Simulation summary

Calculations on cubic LiZrPtIn [No. 216] with DFT (PBEsol) yield a heat of formation of -0.8 eV/atom.
Calculations on hexagonal YPt2Al3 [No. 191] with r2SCAN meta-GGA yield an average volume per atom of 17 Å^3/atom.
Calculations on trigonal InGa2Al3Sb6 [No. 156] (biaxially strained by +1% in the (11-20) plane) with PET-MAD-S 1.6+D3(BJ) (machine-learned potential) yield an average volume per atom of 30 Å^3/atom.
With r2SCAN meta-GGA, we obtain for Co2RhAl [P4/mmm] a computed bandgap energy of 0.0 eV.
With r2SCAN meta-GGA, we obtain for orthorhombic Ti3Si [No. 59] a volumetric mass density of 4.616 g cm⁻³, a ⟨dNN⟩ of 2.680 Å, an a-axis lattice constant of 4.476 Å, a unit cell dimension b of 5.396 Å, a unit-cell edge length c of 5.115 Å and a mean distance d_avg of the 12 nearest atoms from the Si site of 2.786 Å.
Calculations on orthorhombic ZrSi2C3 [No. 44] with SevenNet-0 (machine-learned potential) yield a bulk elastic modulus of 192 GPa.
With DFT (PBEsol), we obtain for ilmenite-type NaNbO3 [R-3] a frequency of the lowest Γ-point optical mode (negative values denote imaginary frequencies) of 158.5 1/cm, a mean phonon thermal conductivity κph at a temperature of 300 K of 4.511 W m⁻¹ K⁻¹, a κ_lat ⊥ c at room temperature of 5.514 W m⁻¹ K⁻¹, a κph ∥ c at room temperature of 2.506 W m⁻¹ K⁻¹ and an average κL at room temperature (isotopically pure) of 4.512 W m⁻¹ K⁻¹.
Calculations on NbAl [Cmmm] with DFT-LDA yield a DOS within ~0.2 eV of EF of 0.473 states/eV per atom, an average vF of 5.290 10⁵ m/s, a free-carrier plasma energy averaged over all directions of 5.482 eV and a bulk resistivity × MFP, directional mean of 11.10 10⁻¹⁶ Ω m².
With DFT (PBEsol), we obtain for MgCu2GeSe4 [I-42m] a single-crystal elastic constant C44 of 31.61 GPa, an isotropic Poisson ratio (VRH) of 0.341, a polycrystalline longitudinal sound velocity of 4.342 km/s, an isotropic aggregate VS of 2.132 km/s and a θD from elastic constants of 253.3 K.
With r2SCAN meta-GGA, we obtain for trigonal KRb2Nb3O9 [No. 156] (remark: doubtful) a harmonic average of the effective mass of holes over crystal directions of 1.732 mₑ.
Calculations on wurtzite CdS [P63mc] (+3% uniaxial strain along [0001], other dimensions held) with DFT (PBEsol) yield an energy difference ΔE with respect to the unstrained lattice of 6.157 meV per atom and a tension-positive uniaxial stress of 2.795 GPa.
With r2SCAN meta-GGA, we obtain for orthorhombic CN [No. 58] (biaxially strained by +1.6% in the (010) plane) an a-axis lattice constant of 4.000 Å, a unit cell dimension b of 5.251 Å, a unit-cell edge length c of 2.404 Å, a volumetric mass density of 3.421 g cm⁻³, a ⟨dNN⟩ of 1.445 Å and a smallest first-neighbour distance of nitrogen of 1.445 Å. When CN (Pnnm) is measured, a = 3.935 Å (single crystal, synchrotron single-crystal XRD, on the paper's own axes).